Simulation summary

Compound; Symmetry; System; Theory; Remark; Result; expt.
Ta3Pd6Hg2; Pmmn; -; r²SCAN+rVV10; -; magnetization M 0.00 μB/atom; -
half-Heusler HfNiSn; -; -; r2SCAN; -; E_form -0.68 eV per atom; -
MnCoP(112); Pnma; -; r2SCAN; -; specific surface energy 1.69 J/m^2; -
In2(CN2)3; P63/mcm; -; r2SCAN; -; compression modulus 47 GPa; -
half-Heusler TaIrGe; -; -; r2SCAN; -; theoretical band gap 1.17 eV; band gap 1.64 eV (cubic half-Heusler (LiAlSi-type), ceramic, 300 K, UV-vis diffuse reflectance)
Ni2Pd4Zn5Sb2(0001); R-3m; slab: large; r2SCAN; -; "r²SCAN adsorption energy of H 0.25 eV; r2SCAN Ead(CO) -0.50 eV; atomic hydrogen adsorption energy minus CO adsorption energy from the r²SCAN meta-GGA 0.76 eV"; -
Y2Si3(001); Cmcm; -; r2SCAN; -; workfunction 3.50 eV; -
Cu2ReCl6; P321; -; r²SCAN+rVV10; -; "ρ_calc 4.50 g/cm^3; E_hull (compound itself excluded from the hull) 29 meV/atom; cohesive energy (E_coh) 3.48 eV per atom"; -
Be2TeS; Pna21; -; r²SCAN+rVV10; -; magnetization M 0.00 μB/atom; -
Fe6Co5Si; Imm2; -; r2SCAN; -; cell volume per atom 11.3 Å^3/atom; -
Sr5LaSn4O14; Cm; -; r²SCAN+rVV10; -; E_form -2.65 eV per atom; -
LiMgMn2Te4(001); I-4; -; r2SCAN; -; specific surface energy 0.26 J/m^2; -
Ba3Sr3CuSb2(11-20); P-62m; -; r2SCAN; -; specific surface energy 0.47 J/m^2; -
IrPd21Ge8Te6; Cm; (001) surface; PET-MAD, on structures that it relaxed and DFT didn't; on the first side of (001), nearest to Ir; "MLIP activation barrier Ea for H2 dissociation from the gas phase at MLIP-optimized geometries 0.33 eV; transition-state energy for H2 dissociation (MLIP energies and geometries) 0.33 eV"; -
Co4GeC13O13; P-1; -; r²SCAN+rVV10; -; cell volume per atom 15.0 Å^3/atom; volume 16.55 Å³/atom (diffraction)
Zn2PH2F3; Pmmn; -; HSE06; -; "theoretical minimum direct energy gap 4.60 eV; ρ_calc 3.03 g/cm^3; E_hull (compound itself excluded from the hull) 28 meV/atom"; -